rhombohedral Sc3GaO6 (space group R-3) was studied in MACE-MPA-0 (machine-learned potential), where its formation enthalpy equals -3.23 eV/atom.

Within MACE-MPA-0 (machine-learned potential), tetragonal LiO (space group P42/mmc) (remark: without LO-TO splitting) is found to have a highest Γ-point phonon frequency of 620 cm⁻¹. In the lab, LiO (P63/mmc) shows a highest zone-centre phonon of 790 cm⁻¹ (powder, Raman).

Cr2OTeI2 (space group Pmm2) was studied in r2SCAN+rVV10, where its formation enthalpy equals -0.74 eV/atom.

Within DFT (PBEsol), SrRuO3 (space group I4/mcm) is found to have a magnetization M of 0.34 Bohr magnetons per atom. When SrRuO3 (orthorhombic perovskite, Pnma) is measured, the saturation moment per atom is 0.28 μB.

Within DFT (PBEsol), orthorhombic HfZrSi2 (space group Pmn21) is found to have a mean density of states in a window of roughly ±0.4 eV centred on E_F of 0.290 states/eV per atom.

monoclinic Y4Sc3InN8 (space group P2/m) (+2% axial strain along [001] at fixed cross-section) was studied in DFT (PBEsol) (remark: doubtful), where its CBM effective mass equals 0.23 mₑ.

Within SevenNet-0 (machine-learned potential), orthorhombic MgZn2O3 (space group C2221) is found to have a formation enthalpy of -1.86 eV/atom.

cubic Mg2Cd (space group Fm-3m) was studied in DFT (PBEsol), where its lowest zone-center optical phonon frequency (negative if imaginary) equals 175.6 cm⁻¹.

monoclinic Ti2MoPtSi4 (space group Pm) (+3% (001) biaxial strain, out-of-plane dimension fixed) was studied in r2SCAN meta-GGA, where its mean NN distance equals 2.488 angstrom, its shortest bond length from Mo to its first coordination sphere equals 2.561 angstrom and its longest Mo–neighbour distance in the first coordination sphere equals 2.830 angstrom.

Within DFT (PBEsol), ScN (space group Fm-3m) (+2% uniaxial strain along [111]) is found to have a mean density of states in a window of roughly ±0.2 eV centred on E_F of 0.030 states/eV per atom, a strain-induced change in total energy of 5.385 meV/atom and a uniaxial normal stress (compression negative) of 8.060 GPa.

rhombohedral MgSnN2 (space group R3m) was studied in MACE-MPA-0 (machine-learned potential), where its C44 equals 46.56 GPa.

Within SevenNet-l3i5 (machine-learned potential), AgMnSi (space group F-43m) is found to have a lowest zone-center optical phonon frequency (negative if imaginary) of 142.3 cm⁻¹.

Within r2SCAN meta-GGA, rhombohedral ScCu3Se3 (space group R-3) is found to have an atomic volume of 18.5 Å^3/atom.

hexagonal ZrN (space group P63/mmc) (input structure: wurtzite (B4)) was studied in PET-OMAD-S (machine-learned potential), where its atomic volume equals 13.8 Å^3/atom. Measurements on ZrN (Fm-3m) find a volume of 11.99 Å³/atom (diffraction).

cubic Pr3CdC (space group Pm-3m) was studied in r2SCAN meta-GGA, where its atomic volume equals 27.0 Å^3/atom.

orthorhombic Sr2BiNbO6 (space group Pmm2) was studied in DFT (PBEsol), where its lattice parameter a equals 3.975 angstrom, its b lattice parameter equals 7.832 angstrom, its c-axis lattice parameter equals 5.353 angstrom, its D_calc equals 5.711 g/cm^3 and its mean NN distance equals 2.081 angstrom.